Relaxed structures from a DFT study of H on O's site in SiO2 (P3221)

They can include metastable forms and reference structures, such as a clean host or a free molecule. Learned potentials proposed many of the starting structures, and made any amorphous part.

A periodic cell (HO47Si24, atomic moments summing to 0.6 μB), relaxed in r2SCAN with forces of up to 0.13 eV/Å left:
72
Lattice="-4.9196 -8.521 0 -9.8392 0 0 0 0 -10.8317" pbc="T T T"
Si -6.087 -1.994 -10.83
Si -1.161 -1.988 -10.814
O -7.064 -6.149 -10.315
O -12.013 -5.997 -10.192
O -4.619 -1.788 -10.198
O -9.549 -1.743 -10.156
O -9.55 -6.769 -9.697
O -4.612 -6.842 -9.705
O -7.081 -2.481 -9.654
O -2.168 -2.517 -9.663
Si -6.111 -6.661 -9.097
Si -11.003 -6.515 -9.041
Si -3.635 -2.306 -9.024
Si -8.533 -2.234 -8.999
O -6.607 -8.087 -8.477
O -11.53 -7.89 -8.385
O -4.158 -3.693 -8.383
O -9.031 -3.632 -8.366
O -10.907 -5.403 -7.872
H -5.925 -5.44 -7.874
O -3.595 -1.209 -7.831
O -8.461 -1.125 -7.821
Si -2.624 -0.062 -7.252
Si -12.474 -8.463 -7.203
Si -9.977 -4.264 -7.218
Si -5.075 -4.207 -7.132
O -8.421 -7.363 -6.656
O -13.416 -7.29 -6.61
O -10.918 -3.127 -6.574
O -5.953 -2.961 -6.575
O -9.038 -4.892 -6.059
O -1.703 -0.635 -6.054
O -4.098 -4.786 -5.956
O -6.633 -0.501 -5.993
Si -8.505 -6.286 -5.45
Si -3.598 -6.217 -5.393
Si -1.164 -2.011 -5.409
Si -6.067 -1.883 -5.379
O -7.035 -6.059 -4.824
O -11.955 -6.048 -4.787
O -9.547 -1.75 -4.768
O -4.61 -1.663 -4.723
O -9.495 -6.795 -4.279
O -2.169 -2.531 -4.255
O -4.587 -6.752 -4.228
O -7.067 -2.446 -4.24
Si -10.949 -6.541 -3.622
Si -6.065 -6.536 -3.616
Si -3.62 -2.273 -3.6
Si -8.533 -2.233 -3.605
O -11.464 -7.922 -2.968
O -6.604 -7.916 -2.974
O -4.184 -3.655 -2.989
O -9.04 -3.623 -2.967
O -10.894 -5.401 -2.475
O -6.044 -5.408 -2.458
O -3.511 -1.208 -2.396
O -8.475 -1.112 -2.442
Si -12.433 -8.502 -1.812
Si -5.114 -4.26 -1.81
Si -9.981 -4.247 -1.812
Si -2.617 -0.013 -1.803
O -8.542 -7.41 -1.228
O -13.353 -7.322 -1.221
O -10.909 -3.099 -1.159
O -6.045 -3.103 -1.177
O -9.054 -4.885 -0.651
O -4.191 -4.87 -0.629
O -6.611 -0.601 -0.622
O -1.683 -0.596 -0.617
Si -8.563 -6.298 -0.055
Si -3.627 -6.253 -0.014
